Simulation summary

Task: estimate the DFT (PBEsol) result for TiNbAl2 (Fm-3m) (in the TiNbRu2 lattice) (remark: doubtful).
Answer: mean density of states in a window of roughly ±0.2 eV centred on EF 0.889 states/eV per atom

Q: What does r²SCAN+D4 give for Li2HgBr4 (I-42m) (1 GPa)?
A: The lowest Γ-point phonon frequency excluding acoustic modes (imaginary reported as negative) is 42.96 cm⁻¹, the ε∞ (isotropic average) is 3.538, the mean long-wavelength refractive index is 1.881 and the ne − no is -0.021.

Q: What does DFT (PBEsol) give for Ni2Sn3 (P-3m1)?
A: The lowest Γ-point phonon frequency excluding acoustic modes (imaginary reported as negative) is 72.89 cm⁻¹.

Q: What does HSE12 give for Ga2Te5 (I4/m) (uniaxially strained by +0.75% along [100])?
A: The calculated band-gap energy is 1.86 eV.
When Ga2Te5 (I4/m) is measured, the smallest direct gap is 1.36 eV (film, optical absorption corrected for scattering).